LiFeO6Cl (#149) by MACE-MPA-0 (machine-learned potential) (remark: without LO-TO splitting) → top zone-centre optical mode 620 cm^-1
B1-MoN (Fm-3m) by vdW-DF-cx → volume per atom 10.1 Å³/atom; vs expt.: MoN (P63mc): volume 10.01 Å³/atom (diffraction)
SnS2 (#58), on the lattice of PbS2 by DFT-r2SCAN → lowest optical-branch frequency at the BZ center (negative for an imaginary mode) -129.4 cm^-1
rock-salt InN (#225), -1% uniaxial strain along [111] by DFT-PBEsol → electronic density of states near the Fermi level (within about 0.2 eV) 0.015 states/eV per atom, elastic strain energy 1.184 meV per atom, uniaxial normal stress (compression negative) -3.007 GPa
high-temperature tetragonal NbPO5 by DFT-HSE06 → theoretical Eg 4.98 eV
K2FeGeTe4 (#121), +1% uniaxial strain along [001] by DFT-r2SCAN → average transverse strain -0.194 %
NaLiTiTeO6 (R3) by AM05+U (remark: doubtful: it includes the strain energy of another functional's geometry) → energy of mixing ΔE_mix (reference states: Na2TiTeO6 and Li2TiTeO6, both in space group R3) 5.160 meV per atom
ZnVN2 (#166) by DFT-r2SCAN → density 6.488 g cm⁻³, average nearest-neighbor distance 2.068 Å, lattice parameter a 2.901 Å, length of lattice vector c 15.21 Å, average Zn-site bond length (6 nearest neighbors) 2.172 Å
In2AlP2As (#8), at 1 GPa by DFT-PBEsol → volume per atom 24.1 Å³/atom
Cr3FeAl4 (#123) by PET-OMat-S (machine-learned potential) (remark: not the ground state) → bulk modulus B0 123 GPa
ScTi3Ag4 (I4mm), on the lattice of Zr3ScAg4 by DFT-r2SCAN (remark: without LO-TO splitting) → top zone-centre optical mode 232 cm^-1
Ti3Ta3Al2C4 (P-3m1) by DFT-HSE06 → theoretical Eg 0.00 eV